At the PBEsol level, Pt<sub>8</sub>SiGe<sub>3</sub> (space group I4/mmm) shows a volume of 16.1 Å³/atom. At the PBEsol level, the (11-20) surface of TlGaPAs (space group P3m1) (8.2 Å film) shows an electron affinity of 4.12 eV. According to PET-OMAD-S+D3(BJ) (machine-learned potential), vacancy-ordered double perovskite Cs2TeCl6 (space group Fm-3m) has a volume of 29.0 Å³/atom. Experimentally, it has a volume of 31.65 Å³/atom (diffraction). At the PBEsol level, substitutional sulfur on the tellurium site in Ni<sub>3</sub>TeO<sub>6</sub> (trinickel tellurate) (space group R3) (1 in 4) (remark: not the ground state) shows a net spin moment of the cell of 24 μB and a largest spin moment on one atom of 1.555 μB. At the vdW-DF-cx level, a slab model of the (100) surface of VO<sub>2</sub> (vanadium(IV) oxide) (about 11 Å thick, with S for the outermost O) shows a density of states within about 0.2 eV of the Fermi level of 0.491 states/eV per atom, a spin polarisation near the Fermi level of 69.98 % and a largest spin moment on one atom of 1.271 μB. At the HSE06@PBE level, the (10-10) surface of LuF<sub>3</sub> (lutetium(III) fluoride) (space group P-3m1) (9.9 Å film) shows an electron affinity of 1.70 eV. At the PBE level, a slab model of the (110) surface of InLiO (about 9 Å thick (on the ordered crystal's own axes), with Au for the outermost In) shows a work function of 4.55 eV. At the HSE06 level, a neutral Ti vacancy in a sheet of TiGaCl6 (32-atom cell) shows a theoretical widest gap near the Fermi level of 3.249 eV and a theoretical gap between filled and empty levels of 3.249 eV. At the PBEsol level, SnSiGe<sub>4</sub>N<sub>8</sub> (space group C2/m) shows a bulk modulus of 227 GPa. At the r²SCAN level, the (11-20) surface of HfOTe (space group P3m1) (7.1 Å film) shows a theoretical smallest direct gap of 1.906 eV. At the r²SCAN level, the (010) surface of Zn3S2Se (space group Imm2) (17.3 Å film) shows a theoretical band gap of 2.46 eV. At the PBEsol level, gamma-copper monoiodide shows a birefringence (extraordinary less ordinary index) of 0.000. At the PET-OMAD-S (machine-learned potential) level, SrMg<sub>2</sub>Bi<sub>2</sub> (space group P-3m1) shows a formation energy of -0.62 eV/atom. According to PBEsol, the (001) surface of MnP-type iridium monosilicide (space group Pnma) (9.4 Å film) has a work function of 4.82 eV. In experiments on IrSi (Pnma), the work function is 5.08 eV (photoemission in UHV). At the MACE-MPA-0+D3(BJ) (machine-learned potential) level, substitutional oxygen on the nitrogen site (site 2 of 4) in α-trisilicon tetranitride (1 in 16) shows a substitution energy of -1.50 eV. According to AM05, YAuH<sub>2</sub>O<sub>4</sub> (space group Pm) has a density of states within about 0.4 eV of the Fermi level of 0.324 states/eV per atom.